According to DFT (LDA), orthorhombic Mo2C ((001) in-plane biaxial strain of +0.5%) has a volume of 12.1 Å³ per atom.
At the r2SCAN+rVV10 level, MoW (P4/mmm) (remark: doubtful) shows a density of states within about 0.2 eV of the Fermi level of 0.748 states/eV per atom.
At the DFT (PBE) level, LaY2LuO6 (P3m1) (+4.5% axial strain along [0001] at fixed cross-section) shows a mean distance to the nearest neighbour of 2.320 Å, a shortest distance from La to its first shell of neighbours of 2.299 Å and a longest distance from La to its first shell of neighbours of 2.698 Å.
According to DFT (PBE), Sc4AlN5 (C2/m) ((010) in-plane biaxial strain of -1%) has an energy relative to the unstrained cell of 3.402 meV/atom and a mean in-plane stress, positive in tension of -4.807 GPa.
According to PET-OMAD-S (machine-learned potential), parascandolaite (KMgF3) ((001) in-plane biaxial strain of +2.4%) has a volume of 13.2 Å³ per atom. Measurements on unstrained KMgF3 (Pm-3m) find a volume of 12.70 Å³/atom (diffraction).
According to DFT (LDA), cubic GeTe has a volume of 25.5 Å³ per atom. Experimentally, GeTe (Fm-3m) has a volume of 26.81 Å³/atom (diffraction).
According to Stillinger-Weber (force field), Cd2SeTe (R3m) has a bulk modulus of 47 GPa.
According to WC, Al2PAs (R3m) (remark: without LO-TO splitting) has a highest zone-center phonon of 421 cm⁻¹.
At the DFT (PBE) level, ReRu (P-3m1) shows a lattice constant a of 2.748 Å, a lattice constant c of 8.771 Å, a density of 16.64 g/cm³, a mean distance to the nearest neighbour of 2.669 Å and a shortest distance from Ru to another atom of 2.669 Å.
According to DFT (LDA), a two-dimensional structure of GeSe has a formation energy of -0.11 eV per atom.
According to DFT (PBEsol), Ca5OS4 (I4/mmm) has a volume of 20.9 Å³ per atom.
According to DFT (LDA), Fe3RhN (Pm-3m) has a lattice constant a of 3.702 Å, a density of 9.313 g/cm³ and a mean distance to the nearest neighbour of 2.004 Å.